Calculated properties

| Formula | Symmetry | Case | Theory | Result | expt. |
|---|---|---|---|---|---|
| trigonal TiTa2W3 | P-3m1, No. 164 | - | PBEsol | theoretical bandgap 0.0 eV | - |
| SnGeS4 | I-4 | +4.5% biaxial strain in the (100) plane | r2SCAN | lowest optical phonon frequency at Γ (imaginary shown as negative) 74.65 1/cm | - |
| tetragonal BaGaAlS4 | P4/nbm, No. 125 | - | PBEsol | low-frequency dielectric constant 9 | - |
| tetragonal Ti4PdHg | P4/mmm, No. 123 | - | r2SCAN+rVV10 | electronic density of states near the Fermi level (within about 0.2 eV) 0.704 states/eV per atom | - |
| cubic Cr2Ir | Fd-3m, No. 227 | - | PBEsol | formation energy from the elements -0.1 eV atom⁻¹ | - |
| trigonal NaCaLaH6 | P3, No. 143 | - | HISS | theoretical smallest valence-to-conduction band gap at the same k-point 5.058 eV; directional harmonic mean hole mass ⟨1/m_h*⟩⁻¹ 1.464 m0 | - |
| trigonal MoRuIrO6 | P3m1, No. 156 | - | HSE12s | theoretical bandgap 0.0 eV | - |
| monoclinic Cu3AsS2Se2 | C2, No. 5 | - | PBEsol | electronic density of states near the Fermi level (within about 0.2 eV) 0.275 states/eV per atom | - |
| orthorhombic RuCu3Al4 | Cmmm, No. 65 | - | PBEsol | elastic Debye temperature θ_D 461.6 K | - |
| tetragonal TaCu2Al | P4/mmm, No. 123 | - | PBEsol | ρ × λ (directional average) 10.35 10⁻¹⁶ Ω m²; ab-plane ρ × λ 11.37 10⁻¹⁶ Ω m²; ρλ figure of merit for c-axis transport 8.783 10⁻¹⁶ Ω m²; ν_VRH 0.313; aggregate compressional wave velocity V_P 5.128 km s⁻¹; isotropic aggregate V_S 2.674 km s⁻¹ | - |
| tetragonal silver gallium selenide (AgGaSe2) | P-4m2, No. 115 | +2.4% uniaxial strain along [110] | HSE06 | theoretical smallest valence-to-conduction band gap at the same k-point 0.877 eV | unstrained AgGaSe2 (I-42d): band gap = 1.83 eV |
| LuNiGa | P-6m2 | - | r2SCAN | electronic density of states near the Fermi level (within about 0.2 eV) 0.661 states/eV per atom; average v_F 4.845 10⁵ m/s | - |